Comparing methods with experiment: C44

### 6H-SiC (P63mc)
| source | value | notes |
|---|---|---|
| expt. | 161 GPa | 6H, single crystal |
| MACE-MPA-0 (machine-learned potential) | 136.7 GPa | calculated |
| DFT (PBEsol) | 159.3 GPa | calculated |
| PBE+D3 | 161.4 GPa | calculated |
| Tersoff (force field) | 159.7 GPa | calculated |
| HSE06 hybrid DFT | 173.5 GPa | calculated |
| DFT (PBE) | 159.8 GPa | calculated |
| r2SCAN meta-GGA | 175 GPa | calculated |
| PET-OMAD-S (machine-learned potential) | 150.6 GPa | calculated |

### cubic K2PtBr6
| source | value | notes |
|---|---|---|
| expt. | 8.5 GPa | Brillouin scattering / ultrasonics |
| r²SCAN+rVV10 | 12.6 GPa | calculated |

### B2 YZn
| source | value | notes |
|---|---|---|
| expt. | 47.3 GPa | single crystal, single-crystal measurement |
| DFT (PBEsol) | 47.06 GPa | calculated |
| MACE-MPA-0 (machine-learned potential) | 42.48 GPa | calculated |
| PET-OMAD-S (machine-learned potential) | 43.17 GPa | calculated |
| DFT-LDA | 48.11 GPa | calculated |
| WC | 46.9 GPa | calculated |
| DFT (PBE) | 43.55 GPa | calculated |
| r2SCAN meta-GGA | 50.1 GPa | calculated |
| SevenNet-0 (machine-learned potential) | 20.06 GPa | calculated |

### beta-brass (CuZn) (Pm-3m)
| source | value | notes |
|---|---|---|
| expt. | 82.4 GPa | 298 K, adiabatic |
| expt. | 82 GPa | B2, single crystal, 298 K |
| expt. | 82.2 GPa | beta-brass, single crystal, 298 K, ultrasonic pulsing |
| expt. | 82.3 GPa | 0 K, ultrasonic pulse-echo down to 4.2 K |
| DFT-LDA | 105 GPa | calculated |
| DFT (PBEsol) | 98.64 GPa | calculated |
| r2SCAN meta-GGA | 98 GPa | calculated |
| vdW-DF3-opt2 | 84.2 GPa | calculated |
| rVV10 | 81.2 GPa | calculated |
| WC | 95.57 GPa | calculated |
| PET-MAD-S 1.6 (machine-learned potential) | 94.63 GPa | calculated |
| revPBE+D3 | 115 GPa | calculated |

### rutile TiO2 (P42/mnm)
| source | value | notes |
|---|---|---|
| expt. | 124 GPa | - |
| r2SCAN meta-GGA | 128 GPa | calculated |
| DFT-LDA | 123.9 GPa | calculated |
| PBE0 | 133 GPa | calculated |
| revTPSS | 119 GPa | calculated |
| r²SCANh | 134 GPa | calculated |
| HSE06 hybrid DFT | 132.5 GPa | calculated |
| PET-MAD-S 1.6 (machine-learned potential) | 122.2 GPa | calculated |
| DFT (PBEsol) | 119.1 GPa | calculated |

### magnesite (MgCO3) (R-3c)
| source | value | notes |
|---|---|---|
| expt. | 59.7 GPa | Brillouin spectroscopy |
| expt. | 58.4 GPa | Brillouin scattering |
| expt. | 54.8 GPa | magnesite |
| revPBE | 43.4 GPa | calculated |
| r2SCAN meta-GGA | 59.2 GPa | calculated |
| vdW-DF2 | 51.1 GPa | calculated |
| MS2 | 58.1 GPa | calculated |
| DFT (PBEsol) | 56.17 GPa | calculated |
| HSE06 hybrid DFT | 55 GPa | calculated |
| r²SCAN0 | 62.6 GPa | calculated |
| DFT-LDA | 62.5 GPa | calculated |

### β-GaS
| source | value | notes |
|---|---|---|
| expt. | 8 GPa | 295 K, ultrasound |
| HSE06+D3 | 12.1 GPa | calculated |
| r²SCAN+rVV10 | 9.9 GPa | calculated |
| vdW-DF2 | 4.3 GPa | calculated |
| r2SCAN meta-GGA | 5.2 GPa | calculated |
| DFT-LDA | 9.8 GPa | calculated |
| PBE0 | 0.9 GPa | calculated |
| r²SCAN+D4 | 9.3 GPa | calculated |
| DFT (PBEsol) | 3.9 GPa | calculated |

### matlockite-type BaClF
| source | value | notes |
|---|---|---|
| expt. | 20.4 GPa | sound velocities |
| PBE0 | 19.7 GPa | calculated |
| r²SCAN+D4 | 21.6 GPa | calculated |
| DFT-LDA | 22.5 GPa | calculated |
| DFT (PBE) | 18.11 GPa | calculated |
| optB88-vdW | 20.7 GPa | calculated |
| PET-OMAD-S (machine-learned potential) | 19.11 GPa | calculated |
| DFT (PBEsol) | 20.12 GPa | calculated |
| r2SCAN meta-GGA | 21.1 GPa | calculated |

### η-MgZn2 (P63/mmc)
| source | value | notes |
|---|---|---|
| expt. | 27.7 GPa | single crystal, single-crystal measurement |
| r2SCAN meta-GGA | 38.3 GPa | calculated |

### stishovite (SiO2) (P42/mnm)
| source | value | notes |
|---|---|---|
| expt. | 252 GPa | stishovite (rutile structure), 298 K |
| DFT (PBEsol) | 240.5 GPa | calculated |
| PET-OMAD-S (machine-learned potential) | 236.2 GPa | calculated |
| BLYP | 219.2 GPa | calculated |
| r2SCAN meta-GGA | 257 GPa | calculated |
| CHGNet 0.3.0 (machine-learned potential) | 195.6 GPa | calculated |
| MACE-MPA-0 (machine-learned potential) | 226.6 GPa | calculated |
| DFT-LDA | 251.9 GPa | calculated |
| DFT (PBE) | 229 GPa | calculated |

### wurtzite ZnO
| source | value | notes |
|---|---|---|
| expt. | 44.1 GPa | zincite, single crystal, 298 K |
| expt. | 42.5 GPa | hexagonal, single crystal, 293 K |
| DFT (PBE) | 36.82 GPa | calculated |
| PBE0 | 42.8 GPa | calculated |
| HSEsol | 42.6 GPa | calculated |
| HSE06 hybrid DFT | 42.8 GPa | calculated |
| r2SCAN meta-GGA | 38.09 GPa | calculated |
| DFT (PBEsol) | 36 GPa | calculated |
| DFT-LDA | 36.61 GPa | calculated |
| PET-OMat-S+D3(BJ) (machine-learned potential) | 40.66 GPa | calculated |

### bcc Rb
| source | value | notes |
|---|---|---|
| expt. | 1.71 GPa | cubic, single crystal, 170 K |
| r2SCAN meta-GGA | 1.8 GPa | calculated |
| r²SCAN+D3(BJ)+SOC | 1.91 GPa | calculated |
| r²SCAN+rVV10 | 1.83 GPa | calculated |
| DFT-LDA | 2.42 GPa | calculated |
| DFT (PBEsol) | 2.04 GPa | calculated |
| revPBE | 1.79 GPa | calculated |
| rev-vdW-DF2 | 2.18 GPa | calculated |
| DFT (PBE) | 1.76 GPa | calculated |